First-principles data

Q: What does DFT-PBEsol give for YSc2N3(110) surface [I4/mmm] (d_slab = 6.9 Å) (remark: doubtful: the gap is so narrow that the bands may be crossed or inverted)?
A: The calculated smallest direct gap is 0.045 eV.

In the lab, bulk GaP (F-43m) shows a smallest direct gap of 2.78 eV (E0 end point of the alloy series).
Q: What does DFT-PBEsol give for zinc-blende GaP(110) surface [F-43m] (d_slab = 11.5 Å)?
A: The calculated smallest direct gap is 1.637 eV.